PBEsol gives rhombohedral ordered HgS0.4Se0.4Te0.2 in R3m a volume of 28.5 Å³/atom.

SevenNet-0 (machine-learned potential) gives FePtCoNi5 in P4/mmm a volume of 11.6 Å³/atom.

r²SCAN predicts that BeMg4Se3Te2 in Imm2 has a volume of 27.0 Å³/atom.

r²SCAN gives tetragonal AgAl3As2Te2 in P-4m2 a volume of 26.6 Å³/atom.

PBEsol gives tetragonal Bi2O2Te in I4/mmm (-1.6% biaxial strain parallel to (001)) a volume of 19.5 Å³/atom.

r²SCAN gives CsHg2InSe4 in I222 a volume of 34.8 Å³/atom.

r2SCAN+SOC predicts that W2VSi2C5 in P3m1 has a volume of 11.5 Å³/atom.

r2SCAN+SOC predicts that monoclinic HgTl2PbBr4 in C2/m has a volume of 34.2 Å³/atom.

r2SCAN+D3(BJ) gives monoclinic ordered PtSSe0.5Te0.5 in Pm a volume of 20.2 Å³/atom.

MACE-MPA-0+D3(BJ) (machine-learned potential) gives hexagonal CsNbS2 in P-6m2 a volume of 22.2 Å³/atom.

PBEsol predicts that rhombohedral perovskite KNbO3 has a volume of 12.8 Å³/atom. In the lab, KNbO3 (P4mm) shows a volume of 12.98 Å³/atom (diffraction).

MS0 predicts that orthorhombic TaMoN2 in Cmc21 has a volume of 10.4 Å³/atom.